DFT results

| Formula | Space group | System | Functional | Remark | Result | experimental value |
|---|---|---|---|---|---|---|
| Ti3WCN | Imm2, #44 | - | MACE-MPA-0 (machine-learned potential) | without LO-TO splitting | highest zone-center phonon 627 cm⁻¹ | - |
| YScZn2 | P4/mmm, #123 | - | HSEsol | - | calculated band gap 0.00 eV | - |
| Bi4O7 | P-1, #2 | - | MACE-MPA-0+D3(BJ) (machine-learned potential) | - | formation energy -1.38 eV per atom | - |
| Hf2Nb2Ga | I4/mmm, #139 | - | PET-OMat-S (machine-learned potential) | - | volume 19.1 Å³ per atom | - |
| Pb3S2Se | Immm, #71 | - | DFT (PBEsol) | without LO-TO splitting | highest zone-center phonon 203 cm⁻¹ | - |
| Mg2Hg2S3Se | P3m1, #156 | - | GLLB-SC | - | hole mass (harmonic mean over directions) 0.356 m_e | - |
| TaGa | Cmmm, #65 | - | HSE06 hybrid DFT | - | mean Fermi velocity 5.782 10⁵ m/s | - |
| CdSe | P42/mnm | - | optB88-vdW | - | volume 31.0 Å³ per atom | CdSe (P63mc): volume = 28.05 Å³/atom (diffraction) |
| In2GaAlAs3P | Cm, #8 | -1% biaxial strain parallel to (001) | MACE-MPA-0+D3(BJ) (machine-learned potential) | - | energy relative to the unstrained cell 1.433 meV/atom; mean in-plane stress, positive in tension -0.924 GPa | - |
| B2CS | I-42d, #122 | - | SevenNet-l3i5 (machine-learned potential) | - | shear modulus (Hill average) 136.4 GPa; Young's modulus (Hill average) 332.6 GPa; elastic constant C11 327.7 GPa; elastic constant C12 135.8 GPa; elastic constant C13 130.9 GPa; elastic constant C33 328.2 GPa | - |
| CoNi2MgC | P4/mmm, #123 | - | rVV10 | - | volume 11.2 Å³ per atom | - |
| α-Si3N4 | P31c | +4.5% shear strain between [0001] and [11-20] | r2SCAN meta-GGA | - | calculated smallest direct gap 5.263 eV | unstrained Si3N4 (P31c): optical gap = 5.6 eV (powder, diffuse reflectance edge) |